First-principles data

At the TASK level, NiSiO3 (nickel metasilicate) [R-3, No. 148] shows a net magnetic moment of 0.4 μB per atom.

At the r2SCAN+SOC level, Bi1 S2 Ti1 [P-6m2, No. 187] (+5.4% shear strain between [11-20] and [0001]) shows a net magnetic moment of 0.2 μB per atom.

At the DFT-HSE06 level, C1 Ga1 Gd3 [Pm-3m, No. 221] shows a net magnetic moment of 4.2 μB per atom.

According to DFT-PBEsol, Br1 Fe1 Na1 O6 [P312, No. 149] has a net magnetic moment of 0.2 μB per atom.

At the LAK level, Mo1 S8 Ti1 V2 [Pmm2, No. 25] shows a net magnetic moment of 0.1 μB per atom.

At the r2SCAN-L level, Zr2VN3 [Immm] shows a net magnetic moment of 0.3 μB per atom.

As measured, Mn3Ga (I4/mmm) has a saturation moment per atom of 0.25 μB (tetragonal D0_22, approximate value). At the DFT-PBEsol level, D022-Mn3Ga [I4/mmm] shows a net magnetic moment of 0.4 μB per atom.

According to DFT-PBEsol, Mn2PtGe [P4/mmm] (-1.2% uniaxial strain along [100]) has a net magnetic moment of 1.2 μB per atom.

According to HSE12, Ni1 Rh1 V1 W1 [Pmmm, No. 47] (on the lattice of VWRhPt) has a net magnetic moment of 0.4 μB per atom.

At the WC level, B2 Cr1 Fe1 [Amm2, No. 38] shows a net magnetic moment of 0.5 μB per atom.

According to PBEsol+SOC, Cs2CoF6 [Fm-3m] has a net magnetic moment of 0.1 μB per atom.

According to DFT-r2SCAN, Co2 Mn3 O8 [P63mc, No. 186] (remark: not the ground state; doubtful: the cell isn't fully relaxed) has a net magnetic moment of 1.2 μB per atom.

At the DFT-r2SCAN level, Co6 Ga3 Nb2 Ti1 [Immm, No. 71] shows a net magnetic moment of 0.4 μB per atom.

According to DFT-PBEsol, Co1 Mo3 Rh2 [P-6m2, No. 187] has a net magnetic moment of 0.1 μB per atom.

At the OFR2 level, CoRh [Amm2] shows a net magnetic moment of 1.1 μB per atom.

At the optB86b-vdW level, Co2 Ni1 Ru5 [I4/mmm, No. 139] shows a net magnetic moment of 0.2 μB per atom.

At the DFT-PBEsol level, Cd3Cu2ZnO6 [C2] shows a net magnetic moment of 0.1 μB per atom.

According to PBEsol+SOC, Ag1 Co2 Ru1 [P3m1, No. 156] has a net magnetic moment of 0.8 μB per atom.

According to r2SCAN+rVV10, Fe1 Hg1 Pt2 [P4/mmm, No. 123] (on the lattice of FePt2Zn) has a net magnetic moment of 0.9 μB per atom.

At the DFT (LDA) level, Al1 Ru2 [P-3m1, No. 164] (on the lattice of Cu2Al) shows a net magnetic moment of 0.1 μB per atom.

According to rev-vdW-DF2, Mn1 Pd8 [I4/mmm, No. 139] has a net magnetic moment of 0.6 μB per atom.

According to DFT-PBEsol, Ir1 Ni1 Sn1 Ti1 [I-4m2, No. 119] (on the lattice of TiIrRhSn) has a net magnetic moment of 0.2 μB per atom.

At the r2SCANh level, Ga1 O8 V3 [Cm, No. 8] shows a net magnetic moment of 0.2 μB per atom.

At the DFT-r2SCAN level, Ba2 Mn1 O6 Zr1 [Fm-3m, No. 225] (remark: not the ground state) shows a net magnetic moment of 0.3 μB per atom.

At the DFT-r2SCAN level, Ni5Ag3 [Cmmm] (on the lattice of Pd5Ag3) (remark: doubtful: the run may have ended in a false, metastable or unconverged electronic or spin state) shows a net magnetic moment of 0.4 μB per atom.

According to SCAN, Ir2 O8 Ta1 V1 [Immm, No. 71] has a net magnetic moment of 0.1 μB per atom.

According to HSEsol, Fe1 Pd1 Pt1 Ta1 [I-4m2, No. 119] (+2% biaxial strain in the (001) plane, other dimensions held) has a net magnetic moment of 0.5 μB per atom.

At the PBEsol+U level, wolframite-type nickel molybdate [P2/c, No. 13] (-2% biaxial strain in the (001) plane) (remark: not the ground state) shows a net magnetic moment of 0.3 μB per atom.

According to WC, Al2 Co2 Ni1 [R3m, No. 160] has a net magnetic moment of 0.4 μB per atom.

At the DFT-PBEsol level, Co5 Cr1 [P4/mmm, No. 123] shows a net magnetic moment of 1.1 μB per atom.

As measured, unstrained BaFeO3 (cubic perovskite, Pm-3m) has a saturation moment per atom of 0.7 μB (powder, in a saturating field, magnetisation). According to r2SCAN-L, cubic BaFeO3 [Pm-3m, No. 221] (+2.4% biaxial strain in the (111) plane, other dimensions held) has a net magnetic moment of 0.8 μB per atom.

At the AM05 level, Ba1 Mn2 O1 P2 [P4/mmm, No. 123] shows a net magnetic moment of 0.0 μB per atom.